DFT results

Nb2Li16N8O (#148), (0001)-plane biaxial strain: -0.8% by DFT (PBE) → volume 10 Å^3/atom
BiCuLi2 (#225) by RPBE → volume 18 Å^3/atom
rock-salt VC (Fm-3m) by DFT (PBEsol) → volume 9 Å^3/atom [measured: volume 9.14 Å³/atom (diffraction)]
CoMn (#38) by DFT (PBEsol) → volume 10 Å^3/atom
InGdO3 (#12) by SevenNet-l3i5 (machine-learned potential) → volume 15 Å^3/atom [measured: InGdO3 (P63cm): volume 14.27 Å³/atom (273 K, diffraction)]
FeCrN2 (#115) by DFT (PBEsol) → volume 10 Å^3/atom
PdCo2Si6 (#71) by MACE-MPA-0 (machine-learned potential) → volume 14 Å^3/atom
alpha-Li3N, (0001)-plane biaxial strain: +0.5% by DFT (PBEsol) → volume 11 Å^3/atom [measured: unstrained Li3N (P6/mmm): volume 11.36 Å³/atom (diffraction)]
Mg3Al2O6 (R3m), at 4 GPa by DFT (PBEsol) → volume 10 Å^3/atom
BaCl2 (#62) by MACE-MPA-0 (machine-learned potential) → volume 31 Å^3/atom [measured: volume 29.24 Å³/atom (diffraction)]
SnHfS4 (#115) by PET-OMat-S (machine-learned potential) → volume 22 Å^3/atom
Hf3N2 (R3m) by vdW-DF-C09 → volume 14 Å^3/atom